Relaxed structures from a DFT study of interstitial Ta in Bi2Te3 (R-3m)

They can include metastable forms and reference structures, such as a clean host or a free molecule. Learned potentials proposed many of the starting structures, and made any amorphous part.

A periodic cell (Bi20TaTe30, charge -1, atomic moments summing to 1.4 μB), relaxed in r2SCAN+rVV10 with forces of up to 0.15 eV/Å left:
51
Lattice="-10.9873 3.8061 0 -2.1975 6.3435 -10.4599 -2.1975 -8.8809 -10.4599" pbc="T T T"
Te -15.356 1.278 -20.897
Bi -13.178 -0.078 -18.876
Bi -8.754 0.034 -18.891
Te -6.558 -1.289 -17.151
Te -13.22 2.5 -17.174
Te -10.943 -1.264 -17.11
Te -4.416 -2.488 -14.355
Te -10.998 1.328 -14.353
Te -13.241 5.157 -14.351
Te -13.164 -2.478 -14.275
Te -8.77 -2.514 -14.337
Te -6.702 1.375 -14.317
Bi -6.601 -3.779 -12.562
Bi -8.855 -0.023 -12.59
Bi -4.449 0.046 -12.592
Bi -13.222 0.078 -12.593
Bi -10.997 3.802 -12.599
Bi -10.957 -3.759 -12.489
Bi -13.076 7.531 -12.506
Bi -6.708 3.726 -12.416
Te -11.015 -1.332 -10.614
Te -2.313 -1.243 -10.636
Te -4.491 2.561 -10.562
Te -8.772 -5.08 -10.468
Te -4.385 -4.988 -10.469
Te -6.61 -1.253 -10.513
Te -8.934 2.504 -10.451
Te -10.953 6.258 -10.4
Te -6.517 6.326 -10.374
Bi -2.176 -6.455 -8.546
Bi -6.762 1.274 -8.537
Bi -8.828 -2.498 -8.448
Bi -4.352 -2.502 -8.421
Bi -2.273 1.072 -8.394
Bi -11.297 1.264 -8.413
Bi -4.343 4.982 -8.348
Bi -8.708 5.122 -8.34
Te -6.634 -3.78 -6.707
Te -8.917 0.029 -6.742
Te -6.552 3.688 -6.659
Te -2.151 3.655 -6.661
Te -4.406 -0.006 -6.54
Te -2.325 -3.873 -6.393
Ta -1.808 -1.118 -6.375
Te -10.554 3.982 -6.025
Te -6.628 -1.218 -3.831
Te -4.359 2.566 -3.766
Te -2.204 -1.227 -3.661
Te -8.655 2.443 -3.717
Bi -6.556 1.193 -1.977
Bi -2.16 1.383 -2.004

A periodic cell (Bi20TaTe30, charge -2, atomic moments summing to 0.7 μB), relaxed in r2SCAN+rVV10:
51
Lattice="-10.9873 3.8061 0 -2.1975 6.3435 -10.4599 -2.1975 -8.8809 -10.4599" pbc="T T T"
Te -15.361 1.275 -20.89
Bi -13.185 -0.096 -18.873
Bi -8.749 0.096 -18.883
Te -6.58 -1.29 -17.157
Te -13.21 2.512 -17.211
Te -10.944 -1.272 -17.115
Te -4.448 -2.508 -14.397
Te -10.981 1.362 -14.411
Te -13.158 -2.539 -14.323
Te -8.782 -2.524 -14.329
Te -6.701 1.355 -14.349
Te -13.143 5.114 -14.324
Bi -13.189 0.058 -12.688
Bi -8.832 -0.028 -12.593
Bi -4.479 0.02 -12.643
Bi -10.956 3.783 -12.584
Bi -6.603 -3.771 -12.535
Bi -10.975 -3.746 -12.492
Bi -13.121 7.526 -12.54
Bi -6.709 3.727 -12.396
Te -2.297 -1.296 -10.764
Te -11.035 -1.293 -10.604
Te -6.653 -1.217 -10.604
Te -4.484 2.554 -10.593
Te -8.775 -5.062 -10.465
Te -4.363 -4.958 -10.515
Te -8.833 2.469 -10.393
Te -11.012 6.223 -10.355
Te -6.532 6.311 -10.392
Bi -2.194 -6.42 -8.534
Bi -8.786 -2.478 -8.457
Bi -6.563 1.12 -8.471
Bi -11.35 1.336 -8.455
Bi -4.091 -2.288 -8.405
Bi -2.437 0.966 -8.359
Bi -4.354 4.985 -8.349
Bi -8.747 5.056 -8.314
Te -6.536 -3.718 -6.767
Te -8.892 0.047 -6.781
Te -2.15 3.644 -6.682
Te -6.555 3.673 -6.669
Ta -2.047 -1.195 -6.423
Te -2.133 -3.991 -6.334
Te -4.46 0.231 -6.11
Te -10.703 3.858 -6.089
Te -6.621 -1.208 -3.82
Te -8.683 2.473 -3.725
Te -4.378 2.576 -3.744
Te -2.25 -1.221 -3.646
Bi -6.586 1.209 -1.962
Bi -2.193 1.473 -1.907

A periodic cell (Bi20TaTe30, charge -2, atomic moments summing to 2.1 μB), relaxed in r2SCAN+rVV10 with forces of up to 0.11 eV/Å left:
51
Lattice="-10.9873 3.8061 0 -2.1975 6.3435 -10.4599 -2.1975 -8.8809 -10.4599" pbc="T T T"
Bi -13.17 -0.076 -18.886
Bi -8.729 0.093 -18.902
Te -6.572 -1.28 -17.168
Te -13.213 2.504 -17.214
Te -10.939 -1.257 -17.135
Te -4.444 -2.497 -14.384
Te -11.002 1.349 -14.391
Te -13.195 5.131 -14.35
Te -13.159 -2.548 -14.331
Te -8.789 -2.519 -14.344
Te -6.709 1.379 -14.328
Bi -13.213 0.059 -12.655
Bi -6.607 -3.773 -12.56
Bi -8.841 -0.03 -12.597
Bi -4.456 0.036 -12.637
Bi -10.967 3.784 -12.584
Bi -10.974 -3.757 -12.503
Bi -13.085 7.531 -12.499
Bi -6.703 3.713 -12.36
Te -2.301 -1.285 -10.733
Te -11.038 -1.304 -10.616
Te -6.648 -1.236 -10.603
Te -13.17 -5.072 -10.454
Te -8.771 -5.056 -10.477
Te -4.365 -4.947 -10.487
Te -4.464 2.527 -10.547
Te -8.883 2.46 -10.401
Te -10.982 6.228 -10.374
Te -6.536 6.308 -10.376
Bi -2.178 -6.42 -8.559
Bi -8.795 -2.489 -8.465
Bi -6.673 1.148 -8.496
Bi -4.174 -2.288 -8.398
Bi -2.332 1.026 -8.364
Bi -11.373 1.289 -8.406
Bi -4.351 4.99 -8.351
Bi -8.727 5.083 -8.345
Te -6.553 -3.711 -6.772
Te -8.923 0.026 -6.747
Te -6.562 3.676 -6.676
Te -2.143 3.655 -6.687
Te -2.278 -3.951 -6.294
Ta -1.987 -1.196 -6.335
Te -4.379 0.227 -6.212
Te -10.661 3.869 -6.084
Te -6.598 -1.221 -3.813
Te -4.37 2.54 -3.787
Te -8.67 2.453 -3.736
Te -2.227 -1.245 -3.597
Bi -6.563 1.193 -1.979
Bi -2.162 1.451 -1.963

A periodic cell (Bi20TaTe30, charge +3, atomic moments summing to 1.4 μB), relaxed in r2SCAN+rVV10 with forces of up to 0.24 eV/Å left:
51
Lattice="-10.9873 3.8061 0 -2.1975 6.3435 -10.4599 -2.1975 -8.8809 -10.4599" pbc="T T T"
Bi -13.121 0.001 -18.786
Bi -8.779 -0.029 -18.802
Te -10.996 -1.33 -17.091
Te -6.564 -1.292 -17.089
Te -13.209 2.52 -17.096
Te -8.804 2.512 -17.096
Te -4.398 -2.507 -14.303
Te -8.77 -2.424 -14.281
Te -10.997 1.35 -14.306
Te -6.589 1.376 -14.3
Te -13.22 5.109 -14.312
Te -13.154 -2.499 -14.239
Bi -6.626 -3.764 -12.57
Bi -4.46 0.011 -12.602
Bi -8.8 0.092 -12.579
Bi -13.173 7.549 -12.561
Bi -13.203 0.038 -12.527
Bi -11.097 3.805 -12.535
Bi -6.513 3.837 -12.474
Bi -10.924 -3.616 -12.443
Te -13.166 -5.067 -10.479
Te -4.423 -5.059 -10.46
Te -10.973 -1.256 -10.505
Te -6.634 -1.316 -10.526
Te -2.217 -1.241 -10.476
Te -8.819 2.589 -10.496
Te -4.395 2.556 -10.498
Te -8.769 -5.01 -10.386
Te -10.992 6.343 -10.415
Te -6.544 6.33 -10.387
Bi -6.624 1.187 -8.644
Bi -4.458 -2.689 -8.523
Bi -2.178 -6.34 -8.418
Bi -8.777 -2.598 -8.383
Bi -2.153 1.35 -8.373
Bi -11.067 1.387 -8.421
Bi -8.82 5.067 -8.444
Bi -4.25 5.128 -8.392
Te -2.237 -3.813 -6.706
Te -4.459 -0.032 -6.697
Te -8.859 0.005 -6.63
Te -11.011 3.796 -6.63
Te -2.174 3.784 -6.609
Te -6.594 3.852 -6.636
Ta -6.634 1.312 -5.463
Te -2.14 -1.247 -3.821
Te -4.42 2.494 -3.818
Te -6.582 -1.089 -3.732
Te -8.628 2.523 -3.746
Bi -2.107 1.176 -2.049
Bi -6.518 1.302 -1.804

A periodic cell (Bi20TaTe30, charge -1), relaxed in r2SCAN+rVV10 with forces of up to 0.11 eV/Å left:
51
Lattice="-10.9873 3.8061 0 -2.1975 6.3435 -10.4599 -2.1975 -8.8809 -10.4599" pbc="T T T"
Bi -13.152 0.041 -18.877
Bi -8.814 -0.043 -18.878
Te -6.642 -1.516 -17.145
Te -11.004 -1.294 -17.098
Te -8.747 2.451 -17.06
Te -13.106 2.445 -17.05
Ta -6.549 -3.928 -15.35
Te -4.349 -2.538 -14.398
Te -8.783 5.09 -14.259
Te -13.163 -2.46 -14.238
Te -8.76 -2.46 -14.221
Te -10.924 1.282 -14.168
Te -6.555 1.265 -14.215
Te -13.17 5.032 -14.224
Bi -13.188 7.591 -12.556
Bi -11.017 -3.828 -12.503
Bi -6.591 -3.682 -12.465
Bi -4.386 -0.035 -12.451
Bi -6.567 3.817 -12.512
Bi -13.153 -0.001 -12.442
Bi -8.725 0.08 -12.39
Bi -10.977 3.808 -12.437
Te -4.382 2.45 -10.524
Te -6.638 6.385 -10.514
Te -13.162 10.104 -10.459
Te -8.772 -5.063 -10.398
Te -4.347 -5.147 -10.421
Te -10.976 -1.297 -10.367
Te -2.189 -1.27 -10.389
Te -8.755 2.525 -10.396
Te -10.922 6.335 -10.423
Te -6.541 -1.186 -10.277
Bi -4.477 4.934 -8.591
Bi -2.152 -6.424 -8.358
Bi -4.364 -2.601 -8.355
Bi -10.969 1.211 -8.354
Bi -6.518 1.211 -8.377
Bi -2.188 1.207 -8.363
Bi -8.736 -2.526 -8.314
Bi -8.775 5.098 -8.349
Te -2.189 -3.928 -6.594
Te -4.365 -0.093 -6.61
Te -8.773 -0.007 -6.584
Te -10.997 3.782 -6.638
Te -2.35 3.899 -6.626
Te -6.507 3.823 -6.451
Te -4.289 2.323 -4.067
Te -2.17 -1.241 -3.789
Te -8.797 2.618 -3.824
Bi -6.584 1.25 -2.117
Bi -2.191 1.348 -2.026

A periodic cell (Bi20TaTe30, charge +1, atomic moments summing to 1.3 μB), relaxed in r2SCAN+rVV10 with forces of up to 0.15 eV/Å left:
51
Lattice="-10.9873 3.8061 0 -2.1975 6.3435 -10.4599 -2.1975 -8.8809 -10.4599" pbc="T T T"
Bi -8.753 -0.053 -18.902
Bi -13.17 -0.022 -18.872
Te -10.986 -1.272 -17.105
Te -6.608 -1.333 -17.12
Te -13.215 2.499 -17.142
Te -8.852 2.493 -16.949
Te -13.178 -2.537 -14.285
Te -8.785 -2.474 -14.284
Te -4.378 -2.477 -14.269
Te -11.004 1.319 -14.266
Te -6.547 1.272 -14.337
Te -13.147 5.097 -14.267
Te -8.76 5.112 -14.24
Bi -13.218 -0.017 -12.58
Bi -10.995 -3.783 -12.513
Bi -6.594 -3.762 -12.55
Bi -8.825 0 -12.517
Bi -4.357 0.044 -12.468
Bi -11.037 3.754 -12.474
Bi -6.553 3.925 -12.535
Bi -13.167 7.567 -12.544
Te -8.771 -5.081 -10.468
Te -4.409 -5.131 -10.532
Te -10.958 -1.277 -10.458
Te -2.209 -1.29 -10.484
Te -6.599 -1.249 -10.476
Te -11.013 6.354 -10.47
Te -4.381 2.519 -10.446
Te -8.772 2.562 -10.444
Te -6.574 6.396 -10.398
Bi -2.231 -6.467 -8.46
Bi -6.622 1.224 -8.46
Bi -4.419 -2.659 -8.377
Bi -8.802 -2.493 -8.385
Bi -10.933 1.32 -8.447
Bi -2.157 1.271 -8.405
Bi -4.386 5.034 -8.374
Bi -8.75 5.089 -8.348
Te -2.208 -3.858 -6.684
Te -8.817 -0.023 -6.657
Te -6.604 3.746 -6.661
Te -10.965 3.757 -6.656
Te -4.439 0.035 -6.572
Te -2.194 3.747 -6.64
Ta -4.397 -2.529 -5.26
Te -2.14 -1.231 -3.982
Te -8.755 2.577 -3.787
Te -4.373 2.608 -3.804
Bi -2.228 1.325 -2.023
Bi -6.555 1.39 -2.013
Te -0.01 0.005 -0.001

A periodic cell (Bi20TaTe30, charge -1), relaxed in r2SCAN+rVV10 with forces of up to 0.10 eV/Å left:
51
Lattice="-10.9873 3.8061 0 -2.1975 6.3435 -10.4599 -2.1975 -8.8809 -10.4599" pbc="T T T"
Bi -13.178 -0.003 -18.92
Bi -8.781 0.035 -18.905
Te -13.229 2.519 -17.188
Te -6.611 -1.264 -17.141
Te -10.982 -1.227 -17.133
Te -8.806 2.533 -16.955
Te -13.189 -2.524 -14.308
Te -4.414 -2.451 -14.293
Te -8.782 -2.409 -14.304
Te -11.044 1.362 -14.303
Te -8.607 4.978 -14.272
Te -13.14 5.097 -14.254
Te -6.518 1.513 -14.206
Bi -13.219 -0.01 -12.572
Bi -10.987 -3.745 -12.541
Bi -6.609 -3.74 -12.543
Bi -4.348 0.045 -12.478
Bi -8.817 0.085 -12.535
Bi -10.992 3.765 -12.476
Bi -13.173 7.591 -12.547
Bi -6.493 3.944 -12.296
Te -4.433 -5.16 -10.618
Te -8.777 -5.072 -10.509
Te -10.972 -1.245 -10.527
Te -6.61 -1.199 -10.464
Te -13.174 2.527 -10.488
Te -11.029 6.352 -10.475
Te -4.323 2.497 -10.379
Te -8.786 2.577 -10.433
Te -6.587 6.433 -10.371
Bi -2.246 -6.423 -8.508
Bi -4.371 -2.661 -8.438
Bi -8.797 -2.54 -8.449
Bi -6.578 1.191 -8.409
Bi -10.943 1.287 -8.374
Bi -4.404 5.066 -8.385
Bi -2.183 1.288 -8.322
Bi -8.765 5.096 -8.342
Te -2.206 -3.892 -6.66
Te -8.786 -0.081 -6.651
Te -10.958 3.731 -6.606
Te -6.598 3.785 -6.646
Te -2.19 3.793 -6.641
Te -4.477 0.215 -6.37
Ta -4.407 -2.412 -5.554
Te -2.261 -1.289 -3.98
Te -8.76 2.562 -3.8
Te -4.401 2.634 -3.83
Bi -6.58 1.332 -2.08
Bi -2.254 1.325 -2.061
Te -0.016 0.016 -0.046

A periodic cell (Bi20TaTe30, charge -2, atomic moments summing to 0.7 μB), relaxed in r2SCAN+rVV10 with forces of up to 0.16 eV/Å left:
51
Lattice="-10.9873 3.8061 0 -2.1975 6.3435 -10.4599 -2.1975 -8.8809 -10.4599" pbc="T T T"
Bi -13.179 0.006 -18.912
Bi -8.794 0.059 -18.877
Te -13.226 2.529 -17.184
Te -6.604 -1.265 -17.147
Te -11.006 -1.242 -17.122
Te -8.836 2.541 -16.907
Te -13.199 -2.52 -14.293
Te -4.412 -2.46 -14.291
Te -8.773 -2.399 -14.299
Te -11.036 1.344 -14.283
Te -8.573 4.978 -14.332
Te -13.134 5.089 -14.259
Te -6.534 1.527 -14.235
Bi -10.991 -3.756 -12.551
Bi -13.17 7.593 -12.552
Bi -6.609 -3.741 -12.531
Bi -13.211 -0.003 -12.544
Bi -8.809 0.078 -12.52
Bi -4.355 0.056 -12.504
Bi -10.995 3.777 -12.484
Bi -6.511 3.954 -12.311
Te -4.46 -5.186 -10.601
Te -8.791 -5.075 -10.501
Te -10.972 -1.25 -10.537
Te -13.169 2.544 -10.475
Te -11.026 6.373 -10.482
Te -6.582 -1.211 -10.441
Te -4.329 2.501 -10.387
Te -8.786 2.579 -10.434
Te -6.606 6.433 -10.364
Bi -2.227 -6.405 -8.517
Bi -4.303 -2.666 -8.468
Bi -8.761 -2.564 -8.453
Bi -6.58 1.21 -8.407
Bi -10.953 1.258 -8.361
Bi -4.403 5.078 -8.401
Bi -2.196 1.287 -8.313
Bi -8.786 5.082 -8.345
Te -6.606 3.784 -6.651
Te -2.176 -3.906 -6.627
Te -8.794 -0.092 -6.646
Te -10.978 3.72 -6.596
Te -2.198 3.804 -6.649
Te -4.478 0.25 -6.373
Ta -4.385 -2.408 -5.613
Te -2.271 -1.302 -3.985
Te -8.749 2.563 -3.814
Te -4.402 2.638 -3.817
Bi -6.588 1.306 -2.095
Bi -2.26 1.322 -2.05
Te -0.018 0.016 -0.049

A periodic cell (Bi20TaTe30, charge +2, atomic moments summing to 2 μB), relaxed in r2SCAN+rVV10:
51
Lattice="-10.9873 3.8061 0 -2.1975 6.3435 -10.4599 -2.1975 -8.8809 -10.4599" pbc="T T T"
Bi -8.783 -0.063 -18.863
Bi -13.185 -0.033 -18.887
Te -13.235 2.496 -17.162
Te -11.013 -1.294 -17.102
Te -6.631 -1.338 -17.103
Te -8.836 2.516 -17.073
Te -13.191 -2.535 -14.294
Te -8.818 -2.489 -14.297
Te -4.405 -2.477 -14.299
Te -11.035 1.297 -14.319
Te -13.164 5.091 -14.29
Te -6.578 1.337 -14.216
Te -8.703 5.061 -14.184
Bi -6.617 -3.765 -12.572
Bi -13.258 -0.011 -12.604
Bi -11.019 -3.794 -12.508
Bi -8.902 -0.018 -12.541
Bi -4.343 0.014 -12.472
Bi -11.04 3.735 -12.542
Bi -13.14 7.529 -12.505
Bi -6.566 3.832 -12.34
Te -8.787 -5.085 -10.478
Te -4.434 -5.123 -10.53
Te -11.013 -1.275 -10.456
Te -6.649 -1.239 -10.524
Te -13.182 2.518 -10.514
Te -10.999 6.327 -10.483
Te -2.233 6.329 -10.462
Te -8.827 2.536 -10.42
Te -4.368 2.484 -10.403
Te -6.586 6.373 -10.399
Bi -4.443 -2.582 -8.562
Bi -2.267 -6.495 -8.476
Bi -6.673 1.227 -8.464
Bi -8.869 -2.478 -8.436
Bi -10.966 1.312 -8.39
Bi -2.117 1.267 -8.389
Bi -4.402 5.016 -8.357
Bi -8.753 5.063 -8.33
Te -2.288 -3.841 -6.746
Te -4.44 -0.043 -6.692
Te -8.84 -0.043 -6.647
Te -10.979 3.749 -6.615
Te -6.617 3.722 -6.643
Te -2.198 3.738 -6.636
Ta -4.417 -2.549 -5.278
Te -2.212 -1.284 -3.86
Te -8.773 2.557 -3.778
Te -4.388 2.595 -3.829
Bi -2.239 1.313 -2.071
Bi -6.557 1.393 -2.008

A periodic cell (Bi38TaTe57, charge +3, atomic moments summing to 1.4 μB), relaxed in r2SCAN+rVV10:
96
Lattice="-4.3949 10.1496 -10.4599 -15.3822 3.8061 0 -4.3949 12.687 10.4599" pbc="T T T"
Bi -13.196 12.624 -8.423
Bi -17.612 12.679 -8.442
Bi -6.571 8.886 -8.34
Bi -8.798 12.713 -8.337
Te -17.578 15.225 -6.756
Te -4.36 7.585 -6.689
Te -15.398 11.406 -6.735
Te -10.983 11.415 -6.682
Te -6.559 11.446 -6.692
Te -13.19 15.173 -6.731
Te -8.827 15.283 -6.724
Te -11.022 6.317 -3.763
Te -6.597 6.351 -3.774
Te -4.386 10.148 -3.776
Te -13.219 10.184 -3.767
Te -8.799 10.163 -3.78
Te -15.436 14.014 -3.752
Te -6.596 13.997 -3.778
Te -17.585 17.789 -3.781
Te -17.566 10.167 -3.724
Te -10.996 14.02 -3.749
Te -8.744 17.757 -3.732
Te -13.165 17.934 -3.634
Bi -8.782 5.052 -2.12
Bi -11.009 8.88 -2.119
Bi -6.602 8.881 -2.088
Bi -17.617 12.697 -2.05
Bi -13.216 12.743 -2.109
Bi -8.797 12.703 -2.094
Bi -19.795 16.501 -2.116
Bi -13.181 5.079 -1.994
Bi -4.384 5.14 -2.035
Bi -15.351 8.894 -2.017
Bi -15.47 16.528 -2.043
Bi -10.841 16.497 -1.967
Bi -6.56 16.483 -2.023
Bi -17.59 20.247 -1.994
Bi -8.693 20.247 -1.996
Bi -13.128 20.317 -1.63
Te -8.804 7.55 -0.105
Te -11.05 11.446 -0.104
Te -6.568 11.458 -0.08
Te -10.969 3.817 0.03
Te -6.593 3.808 0.002
Te -2.219 3.798 -0.029
Te -13.161 7.624 0.005
Te -4.421 7.642 0.002
Te -15.364 11.419 0.013
Te -13.183 15.24 0.01
Te -8.795 15.214 -0.006
Te -17.608 15.257 -0.005
Te -19.753 19.005 0.007
Te -21.992 22.841 -0.012
Te -17.552 22.81 0.002
Te -8.815 22.83 -0.003
Te -15.407 18.997 0.087
Te -10.926 19.005 0.103
Te -13.175 22.903 0.105
Bi -8.847 10.133 1.632
Bi -10.98 6.243 1.995
Bi -15.389 6.345 1.995
Bi -6.685 6.274 1.996
Bi -17.632 10.175 2.016
Bi -13.282 10.207 1.997
Bi -4.384 10.205 1.999
Bi -6.506 13.928 2.047
Bi -15.416 13.972 2.026
Bi -11.133 13.954 1.969
Bi -8.76 17.712 2.111
Bi -17.567 17.76 2.115
Bi -13.178 17.752 2.099
Bi -19.738 21.564 2.051
Bi -15.371 21.572 2.092
Te -6.741 8.943 3.647
Te -8.811 12.514 3.636
Te -15.402 8.894 3.698
Te -10.855 8.954 3.667
Te -17.614 12.692 3.71
Te -13.232 12.696 3.735
Te -10.976 16.432 3.751
Te -6.538 16.444 3.753
Te -19.776 16.474 3.784
Te -15.387 16.46 3.778
Te -17.591 20.303 3.777
Te -13.175 20.292 3.787
Ta -8.79 10.149 5.232
Te -13.151 15.172 6.72
Te -8.79 15.277 6.732
Te -6.726 11.348 6.795
Te -15.345 11.413 6.752
Te -10.838 11.356 6.817
Te -17.56 15.218 6.764
Te -19.781 19.035 6.755
Bi -15.33 13.933 8.444
Bi -10.9 14.03 8.465
Bi -6.6 14.061 8.465

A periodic cell (Bi38TaTe57, charge +1, atomic moments summing to 1.4 μB), relaxed in r2SCAN+rVV10 with forces of up to 0.11 eV/Å left:
96
Lattice="-4.3949 10.1496 -10.4599 -15.3822 3.8061 0 -4.3949 12.687 10.4599" pbc="T T T"
Bi -13.203 12.626 -8.466
Bi -17.616 12.668 -8.468
Bi -8.8 12.68 -8.379
Te -15.401 11.405 -6.767
Te -17.598 15.18 -6.768
Te -4.385 7.594 -6.725
Te -11.003 11.387 -6.733
Te -6.586 11.408 -6.715
Te -13.189 15.164 -6.735
Te -8.8 15.224 -6.727
Te -17.622 17.735 -3.814
Te -10.999 6.361 -3.724
Te -6.601 6.375 -3.732
Te -4.387 10.132 -3.72
Te -17.555 10.172 -3.722
Te -13.176 10.173 -3.711
Te -8.792 10.152 -3.73
Te -6.588 13.944 -3.734
Te -15.402 13.959 -3.733
Te -10.983 13.972 -3.713
Te -8.741 17.712 -3.738
Te -13.166 17.917 -3.716
Bi -15.457 16.518 -2.143
Bi -17.57 20.215 -2.098
Bi -8.751 20.25 -2.066
Bi -13.177 5.074 -2.018
Bi -8.787 5.121 -2.011
Bi -4.374 5.134 -2.036
Bi -15.348 8.889 -2.015
Bi -10.976 8.886 -2.026
Bi -6.581 8.881 -2.033
Bi -17.562 12.688 -2.023
Bi -13.147 12.69 -1.988
Bi -8.781 12.68 -2.047
Bi -19.821 16.448 -1.995
Bi -10.869 16.479 -1.983
Bi -6.539 16.466 -2.031
Bi -13.151 20.301 -1.76
Te -22.008 22.832 -0.053
Te -10.984 3.801 -0.001
Te -6.587 3.788 -0.024
Te -2.218 3.76 -0.046
Te -13.182 7.605 0.014
Te -8.802 7.591 0.01
Te -4.409 7.617 0.014
Te -15.36 11.398 0.025
Te -11.008 11.419 0.01
Te -6.55 11.453 -0.049
Te -17.558 15.242 -0.003
Te -13.179 15.236 0.008
Te -8.801 15.219 -0.022
Te -19.723 19.014 -0.019
Te -15.403 18.991 0.024
Te -10.945 19.004 0.044
Te -17.559 22.796 -0.046
Te -13.177 22.868 0.045
Bi -4.357 10.186 1.926
Bi -15.387 6.309 1.997
Bi -10.981 6.301 2.025
Bi -6.656 6.32 2.044
Bi -17.599 10.134 2.024
Bi -15.38 13.938 2.026
Bi -11.08 13.944 1.976
Bi -6.496 13.923 2.005
Bi -13.186 17.748 2.045
Bi -15.388 21.546 2.019
Bi -19.767 21.568 1.996
Bi -13.191 10.138 2.055
Bi -8.741 10.187 2.09
Bi -8.782 17.735 2.06
Bi -17.556 17.757 2.067
Bi -10.991 21.562 2.059
Te -15.403 8.848 3.704
Te -17.599 12.673 3.689
Te -13.188 12.672 3.742
Te -19.751 16.462 3.732
Te -15.372 16.46 3.743
Te -10.987 16.463 3.722
Te -6.552 16.455 3.695
Te -17.594 20.304 3.725
Te -13.192 20.286 3.733
Te -6.5 8.857 3.832
Te -8.754 12.745 3.817
Te -11.176 8.713 3.97
Ta -8.88 10.058 4.948
Te -10.821 11.33 6.735
Te -6.743 11.324 6.71
Te -15.365 11.404 6.711
Te -17.57 15.219 6.726
Te -13.167 15.226 6.729
Te -8.796 15.295 6.721
Te -19.776 19.035 6.743
Bi -15.336 13.95 8.416
Bi -10.941 14.039 8.434
Bi -6.611 14.006 8.419
Te -4.43 12.658 10.419

A periodic cell (Bi38TaTe57, charge +5), relaxed in r2SCAN+rVV10 with forces of up to 0.11 eV/Å left:
96
Lattice="-4.3949 10.1496 -10.4599 -15.3822 3.8061 0 -4.3949 12.687 10.4599" pbc="T T T"
Bi -17.641 12.663 -8.47
Bi -6.574 8.898 -8.353
Bi -13.202 12.61 -8.432
Bi -8.796 12.731 -8.329
Te -15.414 11.415 -6.756
Te -17.581 15.202 -6.791
Te -13.21 15.166 -6.763
Te -4.373 7.584 -6.705
Te -10.985 11.412 -6.697
Te -6.559 11.449 -6.699
Te -8.841 15.291 -6.735
Te -11.03 6.332 -3.789
Te -6.595 6.36 -3.792
Te -13.229 10.188 -3.79
Te -8.809 10.153 -3.803
Te -4.397 10.151 -3.804
Te -15.441 14.012 -3.766
Te -10.993 14.023 -3.765
Te -6.596 13.984 -3.804
Te -17.587 17.784 -3.79
Te -17.569 10.169 -3.743
Te -8.752 17.761 -3.748
Te -13.167 17.991 -3.65
Bi -8.789 5.057 -2.161
Bi -13.221 12.753 -2.152
Bi -19.803 16.504 -2.153
Bi -11.026 8.883 -2.143
Bi -6.617 8.876 -2.117
Bi -17.65 12.697 -2.083
Bi -8.807 12.696 -2.131
Bi -15.479 16.526 -2.062
Bi -13.194 5.08 -2.027
Bi -4.38 5.149 -2.047
Bi -15.355 8.898 -2.035
Bi -10.8 16.498 -1.952
Bi -6.571 16.475 -2.044
Bi -17.58 20.258 -2.011
Bi -8.681 20.262 -2.015
Bi -13.094 20.364 -1.601
Te -2.222 3.791 -0.056
Te -8.808 7.559 -0.118
Te -11.049 11.457 -0.114
Te -6.562 11.466 -0.061
Te -22.004 22.842 -0.06
Te -10.976 3.81 0.01
Te -6.597 3.812 -0.018
Te -13.167 7.623 -0.012
Te -4.422 7.654 -0.016
Te -15.37 11.43 0.011
Te -13.19 15.244 0.006
Te -8.785 15.211 -0.035
Te -17.594 15.263 -0.016
Te -19.765 19.009 -0.01
Te -15.41 19.003 0.019
Te -17.56 22.815 -0.031
Te -10.929 19.015 0.08
Te -13.174 22.92 0.084
Bi -8.835 10.162 1.53
Bi -11.015 6.158 1.907
Bi -13.349 10.21 1.927
Bi -11.168 13.958 1.947
Bi -6.711 6.247 1.963
Bi -15.395 6.336 1.976
Bi -17.65 10.189 2.006
Bi -4.332 10.225 1.956
Bi -15.404 14.003 2.023
Bi -6.451 13.964 2.029
Bi -19.73 21.592 2.019
Bi -8.759 17.708 2.104
Bi -17.534 17.798 2.091
Bi -13.165 17.766 2.083
Bi -15.368 21.585 2.079
Te -6.758 8.961 3.631
Te -8.796 12.48 3.642
Te -15.412 8.888 3.67
Te -10.828 8.971 3.706
Te -17.61 12.696 3.695
Te -13.237 12.69 3.711
Te -10.984 16.442 3.732
Te -19.744 16.495 3.744
Te -6.529 16.468 3.73
Te -15.38 16.494 3.767
Te -17.595 20.329 3.755
Te -13.175 20.307 3.765
Ta -8.821 10.104 5.147
Te -6.765 11.342 6.732
Te -15.354 11.397 6.711
Te -17.567 15.221 6.734
Te -13.149 15.182 6.699
Te -8.788 15.291 6.711
Te -19.784 19.051 6.732
Te -10.817 11.357 6.806
Bi -15.332 13.891 8.381
Bi -10.891 14.053 8.444
Bi -6.591 14.095 8.456
Te -4.429 12.683 10.422
